At the DSH level, the point defect H_F (next to 2 Ni and 1 Zn) in SrNi2ZnF8 [Cmmm, #65] (1/32 substitution) shows a calculated largest E_g near the Fermi energy of 8.538 eV, a calculated gap between the highest occupied and lowest unoccupied levels of 8.538 eV, a total spin magnetic moment of the cell of 16 μB and a largest local spin magnetic moment μ_spin of 1.879 μB.
At the r2SCAN meta-GGA level, YSiO [R-3m, #166] shows a calculated largest E_g near the Fermi energy of 0.786 eV and a calculated gap between the highest occupied and lowest unoccupied levels of 0.786 eV.
At the HSE06 hybrid DFT level, the point defect Ca_Sc in KScTi2O6 [C2/c, #15] (1/4 substitution) shows a calculated largest E_g near the Fermi energy of 3.100 eV, a calculated gap between the highest occupied and lowest unoccupied levels of 1.897 eV, a total spin magnetic moment of the cell of 1 μB and a largest local spin magnetic moment μ_spin of 0.464 μB.
At the HSE06 hybrid DFT level, the point defect Ge_Si in γ-YDS [P21/c, #14] (1/8 substitution) shows a calculated largest E_g near the Fermi energy of 6.639 eV and a calculated gap between the highest occupied and lowest unoccupied levels of 6.639 eV.
According to HLE17, the point defect Se_F (2-fold site) in BaYF5 [C2/c, #15] (1/20 substitution) has a calculated largest E_g near the Fermi energy of 3.791 eV and a calculated gap between the highest occupied and lowest unoccupied levels of 1.462 eV.
According to DD-PBE0, BaPbHf2O6 [Imm2] has a calculated largest E_g near the Fermi energy of 5.177 eV and a calculated gap between the highest occupied and lowest unoccupied levels of 5.177 eV.
According to r2SCAN+rVV10, P substituting for Te (2-fold site) in Al5Sb3Te3 [Pm] (1 in 9) has a calculated largest E_g near the Fermi energy of 0.738 eV and a calculated gap between the highest occupied and lowest unoccupied levels of 0.738 eV.
At the DD-r2SCANH level, CdC4N2H4Cl2 [C2/m, #12] shows a calculated largest E_g near the Fermi energy of 5.572 eV and a calculated gap between the highest occupied and lowest unoccupied levels of 5.572 eV.
According to DFT (PBEsol), the point defect v_Se (q = 0) (site 1 of 2) in ordered Cd0.4Hg0.6S0.6Se0.4 [Imm2, #44] (30-atom supercell) has a calculated largest E_g near the Fermi energy of 0.686 eV and a calculated gap between the highest occupied and lowest unoccupied levels of 0.686 eV.
At the GW (G₀W₀@r2SCAN) level, the point defect W_Mo (q = 0) (next to 6 Se) in ordered W0.25Mo0.75Se1.75Te0.25 [Pm, #6] (24-atom supercell) shows a calculated largest E_g near the Fermi energy of 1.283 eV and a calculated gap between the highest occupied and lowest unoccupied levels of 1.283 eV.
At the DSH level, the point defect S_F (3-fold site) in LiSr3Be3B3O9F4 [R3m, #160] (1/8 substitution) (remark: doubtful: the run may have ended in a false, metastable or unconverged electronic or spin state) shows a calculated largest E_g near the Fermi energy of 4.770 eV, a calculated gap between the highest occupied and lowest unoccupied levels of 0.000 eV and a largest local spin magnetic moment μ_spin of 0.485 μB.
At the HSE06 hybrid DFT level, the point defect Al_Hg in AgHg2InTe4 [I-42m, #121] (1/8 substitution) shows a calculated largest E_g near the Fermi energy of 0.511 eV and a calculated gap between the highest occupied and lowest unoccupied levels of 0.000 eV.
At the r2SCAN meta-GGA level, the point defect Zn_Ga (site 2 of 2) in ordered Ga0.375Al0.625As [Pmm2, #25] (1/6 substitution) shows a calculated largest E_g near the Fermi energy of 1.583 eV and a calculated gap between the highest occupied and lowest unoccupied levels of 0.000 eV.
According to r2SCAN0, Ru substituting for Si in tetragonal SiS2 [I-42d] (1 in 8) (remark: doubtful) has a calculated largest E_g near the Fermi energy of 2.448 eV.
At the HSE06 hybrid DFT level, the point defect Li_Ni (q = 0) in Li3SbNi2O6 [C2/m, #12] (36-atom supercell) (remark: doubtful) shows a calculated largest E_g near the Fermi energy of 2.023 eV.
At the DSH level, the point defect v_O (q = 0) in pyrite-type cadmium peroxide (24-atom supercell) shows a calculated largest E_g near the Fermi energy of 3.528 eV and a calculated gap between the highest occupied and lowest unoccupied levels of 3.528 eV.
According to HSE06 hybrid DFT, CdHgZnS3 [P3m1, #156] has a calculated largest E_g near the Fermi energy of 1.550 eV and a calculated gap between the highest occupied and lowest unoccupied levels of 1.550 eV.
At the HSE12s level, the point defect Ag_Cd in cadmium germanium nitride [I-42d, #122] (doped with 10% silver) (remark: doubtful) shows a calculated largest E_g near the Fermi energy of 1.191 eV.
At the HSE06 hybrid DFT level, Y3Sc2In2N7 [R3m, #160] shows a calculated largest E_g near the Fermi energy of 1.889 eV and a calculated gap between the highest occupied and lowest unoccupied levels of 1.889 eV.
According to r2SCAN meta-GGA, the point defect O_i (q = 0) in ScSi2TaO8 [I-4, #82] (24-atom supercell) has a calculated largest E_g near the Fermi energy of 3.832 eV and a calculated gap between the highest occupied and lowest unoccupied levels of 3.832 eV.
At the RS-DDH level, the point defect Hg_Zn in ZnGa2SSe3 [P1, #1] (1/5 substitution) shows a calculated largest E_g near the Fermi energy of 2.612 eV and a calculated gap between the highest occupied and lowest unoccupied levels of 2.612 eV.
According to DFT-LDA, the point defect Zn_Ga (site 2 of 8) in ordered GaSe0.625S0.375 [P3m1, #156] (1/24 substitution) has a calculated largest E_g near the Fermi energy of 0.313 eV and a calculated gap between the highest occupied and lowest unoccupied levels of 0.000 eV.
Experimentally, In0.75Ga0.25P (P63mc) has a band gap of 1.6 eV (nanostructure, 10 K, photoluminescence assigned to band-to-band emission). According to DFT (PBEsol), a neutral Ga-on-In antisite (site 1 of 2) in In3GaP4 [I-42m] (32-atom cell) has a calculated largest E_g near the Fermi energy of 0.722 eV and a calculated gap between the highest occupied and lowest unoccupied levels of 0.722 eV.
According to N12-SX, Cd substituting for Au in LaAuS2 [R-3m] (1 in 7) has a calculated largest E_g near the Fermi energy of 1.840 eV, a calculated gap between the highest occupied and lowest unoccupied levels of 0.541 eV, a total spin magnetic moment of the cell of 1 μB and a largest local spin magnetic moment μ_spin of 0.228 μB.
At the revPBE0 level, MgCdHgS3 [P3m1, #156] shows a calculated largest E_g near the Fermi energy of 2.400 eV and a calculated gap between the highest occupied and lowest unoccupied levels of 2.400 eV.
Measurements on W0.5Mo0.5Se2 (monolayer, P63/mmc) find an optical gap of 1.65 eV (monolayer, 12 K, photoluminescence). At the HISS level, the point defect Ga_W in ordered W0.5Mo0.5Se2 [P-6m2, #187] (1/4 substitution) (remark: doubtful) shows a calculated largest E_g near the Fermi energy of 0.286 eV and a total spin magnetic moment of the cell of 3 μB.
Experiment gives undoped GeS (orthorhombic, Pnma) a band gap of 1.65 eV (direct). At the DFT-LDA level, the point defect Bi_Ge in orthorhombic germanium monosulfide [Pnma, #62] (1/16 substitution) shows a calculated largest E_g near the Fermi energy of 0.511 eV and a calculated gap between the highest occupied and lowest unoccupied levels of 0.000 eV.
At the HSE06 hybrid DFT level, magnesium germanium arsenide [I-42d, #122] shows a calculated largest E_g near the Fermi energy of 1.496 eV and a calculated gap between the highest occupied and lowest unoccupied levels of 1.496 eV.
Measurements on undoped Sr2TiO4 (I4/mmm) find a band gap of 3.25 eV (powder, photoelectrochemical photocurrent spectrum). At the B3LYP level, the point defect Cd_Sr in Ruddlesden-Popper strontium orthotitanate (1/10 substitution) shows a calculated largest E_g near the Fermi energy of 3.864 eV and a calculated gap between the highest occupied and lowest unoccupied levels of 3.864 eV.
At the DFT-LDA level, the point defect v_P (q = 0) (next to 3 Al and 1 In) in ordered In0.5Al0.5P0.5As0.5 [P1, #1] (32-atom supercell) (remark: doubtful: the moment doesn't fit the electron count, so bands are partly filled on this k-mesh) shows a calculated largest E_g near the Fermi energy of 0.526 eV and a calculated gap between the highest occupied and lowest unoccupied levels of 0.000 eV.
At the HSE06 hybrid DFT level, CdHgZn2Te4 [Amm2] shows a calculated largest E_g near the Fermi energy of 1.190 eV and a calculated gap between the highest occupied and lowest unoccupied levels of 1.190 eV.
Experiment gives undoped Ga2Se3 (β, Cc) a band gap of 2.04 eV (77 K, indirect, electroabsorption). According to HSE06 hybrid DFT, the point defect Cd_Ga in orthorhombic digallium triselenide (1/18 substitution) has a calculated largest E_g near the Fermi energy of 1.605 eV and a calculated gap between the highest occupied and lowest unoccupied levels of 0.000 eV.